Calculated properties

[r²SCAN+U] kagome-staircase nickel orthovanadate: IR intensity of the strongest mode = 2530 km/mol per formula unit, total integrated infrared absorption intensity per unit volume = 76.30 km/mol per Å³, relative contribution of the strongest band to the total infrared intensity = 24 %, maximum zone-center phonon frequency without the nonanalytic correction = 891 1/cm [expt.: highest zone-centre phonon 885 cm⁻¹ (orthorhombic Kagome-staircase, powder, 300 K, FTIR transmission)]
[r2SCAN] rhombohedral ZnW6O12 [R-3]: cell volume per atom = 12.0 Å3/atom
[HSE06] monoclinic LaSeS [P2_1/c], temperature: 300: relative contribution of four-phonon processes to the scattering of heat-carrying modes at 300 K, from the Boltzmann transport equation with HSE06 = 5.8 %, κ-weighted median phonon MFP (HSE06, BTE, 300 K) = 15.4 nm
[r²SCAN+rVV10] rhombohedral NaSn2As2 [R-3m], wavelength: 633, thickness: 10: a* value = -2, CIELAB b* = 0.0, chroma = 2, solar-weighted absorptance of a planar surface = 59 %, daylight transmittance at a film thickness of 10 nm = 30 %, energy width of the hyperbolic regime = 0.06 eV